Calculated properties

K4Ag3SnF14 (R-3m) | DFT-r2SCAN | magnetization M 0.0 Bohr magnetons per atom
Mo(N3)2N (P4mm), (111) face | DFT-PBEsol | γ_surf 0.2 J/m²
LaYCo2Ru2 (Imm2) | DFT-PBEsol | K0 146 GPa
CaPbBi2O8 (P2) | DFT-r2SCAN | magnetization M 0.0 Bohr magnetons per atom
FeAuF6 (R32) | r2SCAN+rVV10 | E_f -1.8 eV atom⁻¹
Bi6Po2Te4Se3 (P-3m1) | r2SCAN+D4 | shear modulus μ 18 GPa | modulus of elasticity in tension 44 GPa
Ta7Si (C2/m) | DFT-r2SCAN | magnetization M 0.0 Bohr magnetons per atom
CuAg (Pm-3m) | DFT-r2SCAN | E_f 0.1 eV atom⁻¹
RuIr3 (Pm-3m) | DFT-r2SCAN | K0 371 GPa; vs measured: Ir0.75Ru0.25 (alloy, Fm-3m): bulk modulus 332 GPa (X-ray diffraction in a diamond anvil cell)
CrNbRuSe6 (Pc) | r2SCAN+rVV10 | calculated density 6.47 g/cm³ | formation energy ΔEcp relative to the most competing phases 54 meV atom⁻¹ | cohesive energy per atom 4.42 eV atom⁻¹ | DOS at EF 0.09 per eV per atom
CaMg9V5O15 (Cm) | r2SCAN+U | site magnetic moment (max.) 2.21 μB | saturation magnetization 0.00 T | energetic preference for ferromagnetism over the lowest-lying alternative ordering -166 meV per magnetic atom
GeSe3S (P1) | r2SCAN+rVV10 | calculated band gap 1.0 eV